Simulation summary

With hybrid DFT (HSE06), we obtain for Ag1 Ca1 Ni2 Zn2 (space group P-3m1) (on the lattice of CaAu2AgZn2) (remark: without LO-TO splitting) a highest optical phonon frequency at Γ of 185 1/cm.
With PET-OMat-S (machine-learned potential), we obtain for C1 Sc1 Sn1 Zr1 (space group P-3m1) (remark: without LO-TO splitting) a highest optical phonon frequency at Γ of 549 1/cm.
With DFT (PBEsol), we obtain for Ge1 Li2 O3 (space group Cmc2$_1$) (remark: without LO-TO splitting) a highest optical phonon frequency at Γ of 782 1/cm.
Calculations on Hf2 N2 Ti1 V1 (space group Pm) with DFT (PBEsol) (remark: without LO-TO splitting) yield a highest optical phonon frequency at Γ of 596 1/cm.
Calculations on Sc3NiGa3Ge2 (space group P-62m) with SevenNet-0 (machine-learned potential) (remark: without LO-TO splitting) yield a highest optical phonon frequency at Γ of 194 1/cm.
Calculations on Ti2AlN (space group P63/mmc) (-1% biaxial strain in the (0001) plane) with DFT (r2SCAN) (remark: without LO-TO splitting) yield a highest optical phonon frequency at Γ of 614 1/cm.
With DFT (PBEsol), we obtain for γ-TeO2 (space group P212121) (-3.6% uniaxial strain along [100]) (remark: without LO-TO splitting) a highest optical phonon frequency at Γ of 778 1/cm. In the lab, unstrained TeO2 (alpha-TeO2 tetragonal, P41212) shows a highest zone-centre phonon of 784 cm⁻¹ (single crystal, polarized Raman).
Calculations on Ag1 Bi3 Sn2 (space group Cc) with PET-OMat-S (machine-learned potential) (remark: without LO-TO splitting) yield a highest optical phonon frequency at Γ of 143 1/cm.
Calculations on Ba2 Hf3 O9 Sr1 (space group P-3m1) with DFT (PBEsol) (remark: without LO-TO splitting) yield a highest optical phonon frequency at Γ of 809 1/cm.
Calculations on Ca1 O3 Sr2 (space group P-3m1) (-1% biaxial strain in the (0001) plane) with rigid-ion Morse (force field) (remark: without LO-TO splitting) yield a highest optical phonon frequency at Γ of 514 1/cm.
With SevenNet-l3i5+D3(BJ) (machine-learned potential), we obtain for CuAu-ordered CuInS$_2$ (space group P-4m2) (remark: without LO-TO splitting) a highest optical phonon frequency at Γ of 302 1/cm. In experiments on CuInS2 (I-42d), the highest zone-centre phonon is 328 cm⁻¹ (infrared spectroscopy).
Calculations on Ag1 Pd7 (space group Fm-3m) with EAM (force field) (remark: without LO-TO splitting) yield a highest optical phonon frequency at Γ of 217 1/cm.
Calculations on C1 Cd1 N2 (space group I-42d) (-1.5% biaxial strain in the (100) plane) with hybrid DFT (HSE06) (remark: without LO-TO splitting) yield a highest optical phonon frequency at Γ of 2106 1/cm.
With hybrid DFT (HSE06), we obtain for Hf1 In1 Ir1 Pd1 (space group F-43m) (remark: without LO-TO splitting) a highest optical phonon frequency at Γ of 160 1/cm.
With DFT (r2SCAN), we obtain for Au1 Ga1 Ti1 (space group F-43m) (remark: without LO-TO splitting) a highest optical phonon frequency at Γ of 230 1/cm.
Calculations on ordered GeS$_{0.4}$Se$_{0.4}$Te$_{0.2}$ (space group R3m) with DFT (r2SCAN) (remark: doubtful: it relaxed to a cell whose proportions differ from the given one's by over 8%; without LO-TO splitting) yield a highest optical phonon frequency at Γ of 264 1/cm.
Calculations on Sr4PtAu (space group P4/mmm) with hybrid DFT (HSE06) (remark: without LO-TO splitting) yield a highest optical phonon frequency at Γ of 137 1/cm.
With PET-OMAD-S (machine-learned potential), we obtain for As1 Ni1 Sb1 (space group P2$_1$/c) (remark: without LO-TO splitting) a highest optical phonon frequency at Γ of 270 1/cm.
With DFT-LDA, we obtain for Au3 Ti1 (space group Pm-3m) (remark: without LO-TO splitting) a highest optical phonon frequency at Γ of 166 1/cm.
Calculations on RbKAuAs (space group Ama2) with HSEsol+SOC (remark: without LO-TO splitting) yield a highest optical phonon frequency at Γ of 221 1/cm.
Calculations on Hf1 Ir2 Mg1 (space group Fm-3m) with SOGGA (remark: without LO-TO splitting) yield a highest optical phonon frequency at Γ of 322 1/cm.
With DFT (r2SCAN), we obtain for Au3 In1 Sc4 (space group R-3m) (at 1.5 GPa) (remark: without LO-TO splitting) a highest optical phonon frequency at Γ of 225 1/cm.
With hybrid DFT (HSE06), we obtain for Ru2 Ta1 (space group Cmmm) (remark: without LO-TO splitting) a highest optical phonon frequency at Γ of 235 1/cm.
With PET-OMAD-S (machine-learned potential), we obtain for YB2 (space group I4/mmm) (remark: without LO-TO splitting) a highest optical phonon frequency at Γ of 1113 1/cm.
Calculations on Ba2 Cu2 S1 Se1 Te1 (space group Cm) (+2% biaxial strain in the (001) plane, other dimensions held) with PET-MAD-S 1.6 (machine-learned potential) (remark: without LO-TO splitting) yield a highest optical phonon frequency at Γ of 247 1/cm.
With HSE06+D3(BJ), we obtain for SbO2F (space group Cc) (remark: without LO-TO splitting) a highest optical phonon frequency at Γ of 931 1/cm.
With hybrid DFT (HSE06), we obtain for Nb1 Ta1 V1 (space group Imma) (+3% shear strain between [100] and [001]) (remark: without LO-TO splitting) a highest optical phonon frequency at Γ of 317 1/cm.
With B3LYP+SOC, we obtain for BeCdZn2S4 (space group I-42m) (remark: without LO-TO splitting) a highest optical phonon frequency at Γ of 486 1/cm.
Calculations on Ba3 O9 Sn1 Ti2 (space group P-3m1) with rigid-ion Morse (force field) (remark: without LO-TO splitting) yield a highest optical phonon frequency at Γ of 757 1/cm.
With rVV10, we obtain for S1 Se1 Zr1 (space group Pmn2$_1$) (on the lattice of TiSSe) (remark: without LO-TO splitting) a highest optical phonon frequency at Γ of 350 1/cm.
Calculations on In1 Li1 O4 Zn2 (space group I-42m) with DFT (PBEsol) (remark: without LO-TO splitting) yield a highest optical phonon frequency at Γ of 567 1/cm.
Calculations on In1 Rh2 Y2 (space group Immm) with DFT (PBEsol) (remark: without LO-TO splitting) yield a highest optical phonon frequency at Γ of 200 1/cm.